| formula | space group | system | functional | remark | result | experiment |
|---|---|---|---|---|---|---|
| ScTi2Ir3 | C2/m | (310) surface | PBEsol | - | work function 4.19 eV | - |
| ClLa₄O₈PSi₂ | P2₁ | - | r2SCAN+rVV10 | - | density 4.63 g/cm³; energy above competing phases 206 meV/atom; cohesive energy 6.52 eV/atom | - |
| scheelite-type lead tungstate | I4₁/a | - | DD-r2SCANH with spin-orbit coupling | - | calculated band gap 4.92 eV | optical gap = 3.8 eV (Urbach fit of room-temperature absorption edge) |
| thallium lead trichloride | Pnma | - | r2SCAN+rVV10 | - | density 5.61 g/cm³; energy above competing phases 42 meV/atom; cohesive energy 3.21 eV/atom | - |
| calcium tetraborate | Pnma | - | DD-r2SCANH | - | calculated band gap 10.48 eV | - |
| Cd₂Sn₅Te₈ | R-3m | - | r2SCAN | - | magnetic moment 0.00 μB per atom | - |
| Ba2La5As4S3 | I4/mmm | compare: mixture | LDA against the same mixture relaxed again | - | energy in LDA above the mixture of its competing phases 34 meV per atom | - |
| B₅BeMg₂ | R-3m | - | r2SCAN | - | calculated band gap 0.00 eV | - |
| Pt₄Si | Cmmm | (111) slab | r2SCAN | - | work function 5.21 eV | - |
| B₂₄Mo₈Pt₃Sc₂Ti₁₁ | Pmmm | - | r2SCAN | - | shear modulus 176 GPa; Young's modulus 429 GPa | - |
| ThZr4Ti2TcSe16 | C2/m | - | r2SCAN+rVV10 | the magnetic order is undecided | magnetic moment 0.12 μB per atom | - |
| ReW | Amm2 | - | r2SCAN | - | magnetic moment 0.00 μB per atom | - |
| B₂MgO₆Pt | R-3 | - | r2SCAN | - | shear modulus 92 GPa; Young's modulus 232 GPa | - |
| GeO₄W | Cmmm | (110) slab, on: anion | r2SCAN+U | - | adsorption energy of H on an anion -0.35 eV | - |
| NO₂SmTi | Pmn2₁ | - | G₀W₀@r2SCAN | 4f levels left out | least direct gap by G0W0 from r2SCAN 2.93 eV; excess of the least direct gap over the band gap by G0W0 from r2SCAN 0.06 eV | - |
| KLiNb₂O₄ | P-3m1 | - | r2SCAN | - | magnetic moment 0.00 μB per atom | - |